Ti5In in P-62m
functional: HSE06
calculated bandgap energy: 0.00 eV

1T-TiTe2 in P-3m1
functional: r2SCAN+rVV10+SOC
calculated bandgap energy: 0.00 eV
measured: band gap = 0 eV (metallic, no gap)

WNbS2Se2 in Cm
functional: rVV10
calculated bandgap energy: 0.00 eV

Ca3BN3 in P4/mmm
functional: HSEsol
calculated bandgap energy: 1.35 eV